Calculated properties

Compound & Symmetry & System & Theory & Remark & Atomic volume [Å^3/atom] & experiment \\
\hline
Cs$_2$FeF$_5$ & P4/mmm & - & HSE06 & - & 22.4 & - \\
tellurium trioxide & P6$_3$22 & - & PBEsol & - & 11.1 & TeO3 (R-3c): volume 11.27 Å³/atom (diffraction) \\
LiSr2AgO4 & P4/mmm & - & LDA & - & 13.2 & - \\
AgNCO & Cmcm & at 8 GPa & r2SCAN+D3(BJ) & - & 12.0 & - \\
Al$_{2}$LuO$_{6}$Y & P-3m1 & uniaxially strained by +2% along [1-100] & PET-MAD-S 1.6 (machine-learned potential) & - & 11.6 & - \\
La$_4$Au$_3$Zn & Pmm2 & - & HSE06 & - & 28.0 & - \\
monoclinic Pt$_3$Si & - & +0.75% (001) biaxial strain & PBEsol & - & 14.7 & - \\
rutile tin dioxide & P4$_2$/mnm & +3% (100) biaxial strain & r²SCAN & - & 12.3 & unstrained SnO2 (P42/mnm): volume 11.91 Å³/atom (diffraction) \\
Ba2ZnAg3Sn4 & P-4m2 & - & PET-OMat-S (machine-learned potential) & - & 27.3 & - \\
Hf4WSe6Te4 & P3m1 & - & r2SCAN+rVV10 & - & 26.4 & - \\
Ag3AsS3Te & R3m & - & PBEsol & - & 32.1 & - \\
C$_4$Br$_4$S$_3$ & P-1 & -1.5% (010) biaxial strain & r2SCAN+D3(BJ)-ATM & - & 22.7 & - \\
C$_{16}$H$_8$N$_2$ & P-1 & - & PET-OMat-S+D3(BJ) (machine-learned potential) & - & 10.0 & volume 10.40 Å³/atom (293 K, diffraction) \\
Hf$_2$TaSe$_6$ & R-3 & - & r2SCAN+D3(BJ) & - & 23.9 & - \\
Sn$_3$S$_2$Se$_4$ & P-3m1 & ordering with P-3m1 symmetry, 17% of pairs unlike & r2SCAN+D3(BJ) & - & 25.2 & - \\
CuSiSbS & R3m & - & HSE06 & - & 22.1 & - \\
wurtz-kesterite Ag$_2$ZnSiS$_4$ & - & uniaxial [001] strain of +0.5% & r²SCAN & - & 20.8 & - \\
Cs3AsF6 & Fm-3m & - & HSE06 & - & 23.1 & - \\
ScInTe$_3$ & Cmc2$_1$ & uniaxial [100] strain of -4.5% & rev-vdW-DF2 & - & 32.1 & - \\
AgCu$_2$S$_2$O$_{10}$ & C2/m & - & PET-OMAD-S (machine-learned potential) & doubtful: a label or description may not fit the structure that was computed & 12.3 & - \\
SnGaBr$_5$ & Immm & - & PBEsol & - & 32.7 & - \\
PtPd$_2$Zn$_6$ & C2/m & -0.75% (001) biaxial strain & SevenNet-l3i5 (machine-learned potential) & - & 14.6 & - \\
Mg2ZnHgSSe3 & Pm & at 2 GPa & PBEsol & - & 24.1 & - \\
CoAg$_2$CuIn$_2$ & P3m1 & - & SevenNet-0 (machine-learned potential) & - & 17.1 & - \\
Ti$_2$RuPt$_3$Si$_4$ & P-4m2 & at 15 GPa & PBEsol & - & 14.3 & - \\
InNiF3 & Pm-3m & - & r²SCAN & - & 13.5 & - \\
Sc$_6$ZnTe$_2$ & P-62m & - & r²SCAN & - & 22.4 & - \\
Ca$_2$LuCo$_7$P$_3$ & I-4m2 & - & HSE06 & doubtful: the cell isn't fully relaxed & 16.3 & - \\
CaRhAs & P2$_1$3 & at 6 GPa & PET-OMAD-S (machine-learned potential) & - & 19.9 & - \\
GaCoF$_6$ & R-3 & - & PET-OMat-S (machine-learned potential) & - & 12.5 & - \\
Ni$_3$GeSe$_4$ & Pmm2 & - & r²SCAN & - & 19.8 & - \\
α-NbO2 & I41/a & +1% biaxial strain in the (001) plane & vdW-DF3-opt1 & - & 11.8 & unstrained NbO2 (I41/a): volume 11.69 Å³/atom (diffraction) \\